DFT results

Ba₂Si₃Ge [C222] by GGA-PBE (remark: doubtful: it includes the strain energy of another functional's geometry) -> total-energy difference E − E(ordered Imm2) -2.196 meV per atom
LuGaPAs [Pmm2], -0.8% (010) biaxial strain by PET-OMat-S (machine-learned potential) (remark: without LO-TO splitting) -> highest phonon wavenumber at q = 0 (without LO–TO splitting) 301 1/cm
CaCo2O4 [Cmcm] by GGA-PBEsol -> electronic density of states near the Fermi level (within about 0.4 eV) 0.741 states/eV per atom, ΔE relative to Pnma 118.4 meV per atom
GeSnSi₄N₈ [P1], uniaxial strain ∥ [100]: +1.2% by GGA-PBEsol -> me* 0.34 m₀
RuCoSi2 [P4/mmm] by BLYP -> electronic density of states near the Fermi level (within about 0.2 eV) 0.424 states/eV per atom, average vF 4.210 10⁵ m/s
β-magnesium arsenide [P3̄m1] by GGA-PBEsol (remark: doubtful) -> me* 0.32 m₀
mercuric sulfate [F4̄3m], at 8 GPa by HSE06@PBE -> calculated bandgap 4.5 eV; vs observed: HgSO4 (Pmn21) at ambient pressure: band gap = 4.13 eV (298 K, UV-Vis-NIR transmittance)
KFe₂As₂ [I4/mmm] by rev-vdW-DF2 -> electronic density of states near the Fermi level (within about 0.2 eV) 0.852 states/eV per atom, spin polarization near the Fermi level -63.70 %, maximum local spin moment 0.888 Bohr magnetons
InAlAsSb [Pmm2], (100) plane strained biaxially by +1.5%, remaining dimensions unchanged by SevenNet-0+D3(BJ) (machine-learned potential) -> E(ε) − E(0) 4.870 meV per atom, average in-plane stress (tensile positive) 1.751 GPa
PtNi2 [P21/m], no spin by r²SCAN -> electronic density of states near the Fermi level (within about 0.2 eV) 2.244 states/eV per atom, ΔE relative to the ferromagnetic (FM) start 151.7 meV per Ni atom
Ge₆SiC₅ [Cm] by GGA-PBEsol -> atomic volume 13 Å^3/atom
BaWO₃ [Pm3̄m] by r²SCAN -> Poisson's ratio νH in the Hill approximation 0.291, longitudinal acoustic velocity (polycrystalline average) 6.060 km/s, S-wave velocity of the polycrystalline material 3.291 km/s, Debye temperature from elastic constants 461.6 K
Nd₂Co₁₅Ga₂ [R3̄m] by GGA-PBE -> atomic volume 13 Å^3/atom
PbSnS₂ [R3̄m], (112̄0) plane strained biaxially by +1.5%, remaining dimensions unchanged by GGA-PBEsol -> mean nearest-neighbour distance 2.917 Å, distance from sulfur to the closest atom in its first coordination shell 2.900 Å, first-shell S bond distance (max.) 2.988 Å
WCrO₆ [P4/mmm], (001) plane strained biaxially by -3%, remaining dimensions unchanged by r²SCAN (remark: doubtful) -> maximum local spin moment 0.400 Bohr magnetons
AsSc₃SeTe₅ [Cm] by rVV10 (remark: doubtful: it includes the strain energy of another functional's geometry) -> ΔEf -0.7 eV/atom